[SevenNet-l3i5 (machine-learned potential)] orthorhombic RuNb3CrN5 (space group No. 44) (remark: without LO-TO splitting): ω_max(Γ) = 533 cm⁻¹
[DFT-PBEsol] tetragonal TaMnPd6 (space group No. 123) (remark: without LO-TO splitting): ω_max(Γ) = 218 cm⁻¹
[SevenNet-l3i5 (machine-learned potential)] tetragonal CaBiSe2F (space group No. 129) (remark: without LO-TO splitting): ω_max(Γ) = 311 cm⁻¹
[PET-OMat-S (machine-learned potential)] CeCuHf2N4 (space group Cmcm) (remark: without LO-TO splitting): ω_max(Γ) = 723 cm⁻¹
[PET-OMat-S (machine-learned potential)] orthorhombic Co4SSe2Te (space group No. 21) (remark: without LO-TO splitting): ω_max(Γ) = 484 cm⁻¹
[PET-OMat-S (machine-learned potential)] trigonal CdSnZnSe3 (space group No. 156) (remark: without LO-TO splitting): ω_max(Γ) = 162 cm⁻¹
[PET-MAD-S 1.6 (machine-learned potential)] orthorhombic Zr4IrZn3 (space group No. 47) (remark: doubtful: it relaxed to a cell whose proportions differ from the given one's by over 8%; without LO-TO splitting): ω_max(Γ) = 232 cm⁻¹
[DFT-r2SCAN] orthorhombic TiSi (space group No. 65) (remark: without LO-TO splitting): ω_max(Γ) = 366 cm⁻¹
[DFT-PBEsol] Pt10PbGe (space group Pmmm) (remark: without LO-TO splitting): ω_max(Γ) = 196 cm⁻¹
[CHGNet 0.3.0 (machine-learned potential)] rhombohedral TiIn2AlO6 (space group No. 146) (remark: without LO-TO splitting): ω_max(Γ) = 649 cm⁻¹
[PET-MAD-S 1.6 (machine-learned potential)] trigonal Cd2Be6S5Te3 (space group No. 156) (remark: without LO-TO splitting): ω_max(Γ) = 617 cm⁻¹
[PET-OMat-S (machine-learned potential)] rhombohedral MgBiSeS (space group No. 160) (remark: without LO-TO splitting): ω_max(Γ) = 244 cm⁻¹
[DFT-PBEsol] MnSiN2 (space group P63/mmc) (remark: not the ground state; without LO-TO splitting): ω_max(Γ) = 876 cm⁻¹
[DFT-r2SCAN] tetragonal WFe2Ni5 (space group No. 139) (remark: without LO-TO splitting): ω_max(Γ) = 284 cm⁻¹
[AM05] MgCd2ZnS4 (space group P-42m) (remark: without LO-TO splitting): ω_max(Γ) = 340 cm⁻¹
[DFT-PBEsol] rhombohedral Na3Ag3As2 (space group No. 166) (remark: without LO-TO splitting): ω_max(Γ) = 261 cm⁻¹
[DFT-r2SCAN] orthorhombic InAl3PSb3 (space group No. 25) (remark: without LO-TO splitting): ω_max(Γ) = 373 cm⁻¹
[PET-MAD-S 1.6+D3(BJ) (machine-learned potential)] trigonal SrSnV2O8 (space group No. 164) (remark: without LO-TO splitting): ω_max(Γ) = 970 cm⁻¹
[MACE-MPA-0 (machine-learned potential)] rhombohedral BiY2FeO6 (space group No. 146) (remark: not the ground state; without LO-TO splitting): ω_max(Γ) = 568 cm⁻¹
[r2SCAN+D3(BJ)] orthorhombic GaAl3P2Sb2 (space group No. 38) (remark: without LO-TO splitting): ω_max(Γ) = 399 cm⁻¹
[DFT-PBEsol] NaBa2O6I (space group Fm-3m) (remark: without LO-TO splitting): ω_max(Γ) = 713 cm⁻¹ [experiment: highest zone-centre phonon = 717 cm⁻¹ (powder, Raman spectroscopy)]
[EAM (force field)] Pt4Au2Ag3 (space group C2/m) (remark: without LO-TO splitting): ω_max(Γ) = 185 cm⁻¹
[DFT-PBEsol] monoclinic Ag3Cd2BiO6 (space group No. 12) (remark: without LO-TO splitting): ω_max(Γ) = 556 cm⁻¹
[PET-OMat-S (machine-learned potential)] CeLi2In (space group P4/mmm) (remark: doubtful: it relaxed to a cell whose proportions differ from the given one's by over 8%; without LO-TO splitting): ω_max(Γ) = 320 cm⁻¹